Calculated properties

r²SCAN+rVV10 gives CdIn3Sb3Te in R3m a net magnetic moment of 0.0 μB/atom. DFT-r2SCAN predicts that Zr5Te4 in I4/m has a volume of 25 Å³/atom. Experimentally, it has a volume of 24.74 Å³/atom (293 K, diffraction).